Computed values

Task: estimate the PET-OMat-S (machine-learned potential) result for trigonal AgAl3Cu [P3m1, trigonal] (-2.4% biaxial strain in the (0001) plane).
Answer: volume 16 A^3/atom

Q: What does PET-OMat-S (machine-learned potential) give for hexagonal C2NbTi [P-6m2, hexagonal]?
A: The volume is 11 A^3/atom.

Task: estimate the GFN1-xTB (tight binding) result for trigonal C6GeSi5 [P31m, trigonal] (-0.5% biaxial strain in the (10-10) plane).
Answer: volume 11 A^3/atom

Q: What does r2SCAN meta-GGA give for hexagonal Al2GaInN4 [P-6m2, hexagonal] (at 8 GPa)?
A: The volume is 11 A^3/atom.

Task: estimate the r2SCAN+rVV10 result for rhombohedral Cl6Li2Re [R-3, rhombohedral] (remark: not the ground state).
Answer: volume 21 A^3/atom

Q: What does GFN1-xTB (tight binding) give for trigonal Si2Sn [P3m1, trigonal]?
A: The volume is 25 A^3/atom.

Q: What does revPBE give for tetragonal CaO6SrTi2 [P4/mmm, tetragonal]?
A: The volume is 12 A^3/atom.

Task: estimate the rigid-ion Morse (force field) result for orthorhombic strontium stannate (SrSnO3) [Imma, orthorhombic] (+2.4% uniaxial strain along [100]).
Answer: volume 14 A^3/atom
In the lab, unstrained SrSnO3 (Pnma) shows a volume of 13.07 Å³/atom (diffraction).

Task: estimate the DFT (PBEsol) result for tetragonal Cd4SeTe3 [I-42m, tetragonal].
Answer: volume 32 A^3/atom

Task: estimate the PET-OMat-S (machine-learned potential) result for monoclinic As5Ga8Sb3 [Cm, monoclinic].
Answer: volume 26 A^3/atom

Q: What does DFT (PBE) give for monoclinic HZO (HfZrO4) [P2_1/c, monoclinic]?
A: The volume is 13 A^3/atom.

Q: What does PET-MAD-S 1.6 (machine-learned potential) give for orthorhombic Hf2N4RuZr [Pmmm, orthorhombic] (-1.6% biaxial strain in the (001) plane)?
A: The volume is 11 A^3/atom.

Task: estimate the DFT (PBE) result for monoclinic ZrO2 [P21/c] (+0.8% biaxial strain in the (100) plane).
Answer: volume 12 A^3/atom
As measured, unstrained ZrO2 (P21/c) has a volume of 11.72 Å³/atom (diffraction).

Q: What does rev-vdW-DF2 give for trigonal S3SeSn2 [P3m1, trigonal]?
A: The volume is 24 A^3/atom.

Task: estimate the MACE-MPA-0 (machine-learned potential) result for AlInO3 [R3c] (at 15 GPa).
Answer: volume 10 A^3/atom

Task: estimate the PET-MAD-S 1.6 (machine-learned potential) result for hcp metallic lead.
Answer: volume 31 A^3/atom
Experimentally, it has a volume of 29.31 Å³/atom (diffraction).

Q: What does CHGNet 0.3.0 (machine-learned potential) give for orthorhombic niobium(V) oxide (Nb2O5) [Pbam, orthorhombic] (+1% uniaxial strain along [010]) (remark: doubtful: it relaxed to a cell whose proportions differ from the given one's by over 8%)?
A: The volume is 19 A^3/atom.
Experimentally, unstrained Nb2O5 (C2/c) has a volume of 11.91 Å³/atom (diffraction).

Q: What does PET-MAD-S 1.6 (machine-learned potential) give for B2CS [R3m] (+1.2% biaxial strain in the (11-20) plane)?
A: The volume is 9 A^3/atom.

Q: What does PET-OMat-S (machine-learned potential) give for orthorhombic K4O5Sb2 [Amm2, orthorhombic]?
A: The volume is 22 A^3/atom.

Task: estimate the rev-vdW-DF2 result for monoclinic Mo2SeTe7W2 [Pm, monoclinic] (-1.5% uniaxial strain along [010]).
Answer: volume 25 A^3/atom

Q: What does DFT (PBEsol) give for tetragonal NbO4Ti [P4/mmm, tetragonal]?
A: The volume is 10 A^3/atom.

Q: What does DFT (PBEsol) give for tetragonal FeMn [P4/nmm, tetragonal] (+0.75% biaxial strain in the (001) plane)?
A: The volume is 11 A^3/atom.

Q: What does DFT (PBEsol) give for orthorhombic Cu3Pt [Imm2, orthorhombic]?
A: The volume is 12 A^3/atom.

Q: What does DFT (PBEsol) give for trigonal InN2Sc [P-3m1, trigonal]?
A: The volume is 12 A^3/atom.

Task: estimate the PW91 result for tetragonal germania (GeO2) [I4_1/amd, tetragonal].
Answer: volume 11 A^3/atom
Experimentally, GeO2 (P42/mnm) has a volume of 9.26 Å³/atom (diffraction).

Task: estimate the PET-MAD-S 1.6+D3(BJ) (machine-learned potential) result for tetragonal magnesium dichloride (MgCl2) [P4_2/mnm, tetragonal].
Answer: volume 21 A^3/atom
Experimentally, MgCl2 (P-3m1) has a volume of 22.68 Å³/atom (diffraction).

Q: What does PET-OMAD-S (machine-learned potential) give for tetragonal Li2PbSnTe4 [I-4, tetragonal]?
A: The volume is 35 A^3/atom.

Task: estimate the PET-MAD-S 1.6 (machine-learned potential) result for rhombohedral AsGaInSb [R3m, rhombohedral].
Answer: volume 29 A^3/atom

Task: estimate the DFT (PBE) result for Mg2Sn2As3 [R3m] (-3% biaxial strain in the (10-10) plane).
Answer: volume 23 A^3/atom

Q: What does PET-OMat-S (machine-learned potential) give for orthorhombic platinum silicide [Pnma, orthorhombic] (+2% uniaxial strain along [001])?
A: The volume is 15 A^3/atom.
Experiment gives unstrained PtSi (Pnma) a volume of 14.79 Å³/atom (diffraction).

Task: estimate the non-SCC DFTB (tight binding) result for hexagonal silicon dioxide (SiO2) [P6_422, hexagonal] (-1.5% uniaxial strain along [1-100]).
Answer: volume 13 A^3/atom
When unstrained SiO2 (P6222) is measured, the volume is 13.23 Å³/atom (diffraction).

Task: estimate the DFT (PBE) result for orthorhombic GeO4Ti [Cmmm, orthorhombic].
Answer: volume 10 A^3/atom